formula	space group	method	remark	net magnetization [μ_B/atom]	experimental value
RhPS	Pca2₁, orthorhombic	GGA-PBE	-	0.00	-
SnGa₂Br₈	C2/m, monoclinic	optB86b-vdW	-	0.00	-
FeMnF₆	C2/c, monoclinic	r²SCANh	-	0.00	-
Re₂NbCuS₄	P-1, triclinic	GGA-PBE	-	0.00	-
Ir₄Os₂Ni₃	P4/mmm, tetragonal	r²SCAN	-	0.15	-
OsWB₂	Pmc2₁, orthorhombic	r²SCAN	-	0.00	-
SrBeO₄H₄	P2₁, monoclinic	r²SCAN+rVV10	-	0.00	-
triple perovskite Nb₂NiBa₃O₉	-	r²SCAN+U	-	0.00	saturation moment per atom 0.1467 μB (polycrystal, in a saturating field, 1.4 K, high-field DC magnetization)
Pd₄Ni₃H₂	I-4m2, tetragonal	r²SCAN	-	0.07	-
V₄O₇	P2₁/c, monoclinic	r²SCAN+U	the magnetic order is undecided	0.00	-
FeNa₂O₃	Cmcm, orthorhombic	r²SCAN	-	0.00	-
Zn₂Na₂Si₂O₇	C2, monoclinic	r²SCAN	-	0.00	-
SnFeSe₂	P4/nmm, tetragonal	GGA-PBE	-	0.00	-
MnThSi	Pnma, orthorhombic	r²SCAN	-	0.00	-
Ag₂BaSiSe₄	I-42m, tetragonal	r²SCAN+rVV10	-	0.00	-
Au₂CsAs	Fd-3m, cubic	r²SCAN	-	0.00	-
LN-type TiZnO₃	-	r²SCAN+rVV10	-	0.00	-
NaLu5Ti2O12	P-1	r²SCANh	-	0.00	-
Na3NbO4	P63mc	r²SCAN	-	0.00	-
Tl₃Mn₃O₉B₂	P321, trigonal	r²SCAN	-	0.24	-
Ta₂BaSe₄	Cmm2, orthorhombic	r²SCAN	-	0.00	-
MgBrF₅	Imma, orthorhombic	GGA-PBE	-	0.00	-
half-Heusler CoHfSb	F-43m, cubic	GGA-PBE	-	0.00	-
Ce2Ni21B6	Fm-3m	r²SCAN	-	0.00	-